With LDA, we obtain for Zr₃Si₃N₈ [R3, rhombohedral] (remark: doubtful: it includes the strain energy of another functional's geometry) a formation energy of -1.5 eV per atom. Calculations on Na₂CoS₂O₆ [C2/m, monoclinic] with PBE+U yield a volume of 12 Å³ per atom. Measurements on Na2CoS2O6 (P212121) find a volume of 13.35 Å³/atom (100 K, diffraction).